DFT results

According to LDA, ordered Mg0.5Zn0.5Te in P3m1 has a calculated lowest direct bandgap of 1.119 eV.
At the PBE level, In2AlAs3 in I-4m2 shows a calculated lowest direct bandgap of 0.306 eV.
According to HSE06@PBE, the (11-20) surface plane of calcium zirconium trioxide (CaZrO3) in P3m1 (slab thickness = 3.5 Å) has a calculated lowest direct bandgap of 5.275 eV.
At the PBE+D3(BJ) level, a two-dimensional (2D) nanosheet of PtHfSe4 in C2/m (2-layer) shows a calculated lowest direct bandgap of 0.647 eV.
According to HSE06@PBE, α-quartz silicon(IV) oxide (0001) (slab thickness = 11.0 Å) has a calculated lowest direct bandgap of 5.586 eV. Experimentally, bulk SiO2 (P42/mnm) has an optical gap of 8.75 eV (single crystal, 290 K, optical absorption threshold).
According to HSE06, AlIn4As2Sb3 (010) in Cm (slab thickness = 8.9 Å) has a calculated lowest direct bandgap of 1.625 eV.
According to r2SCAN, Al2InP3 (010) in Imm2 (slab thickness = 5.9 Å) has a calculated lowest direct bandgap of 0.949 eV.
At the HSE06@PBE level, Ga2GeSiO7 in Cm shows a calculated lowest direct bandgap of 4.924 eV.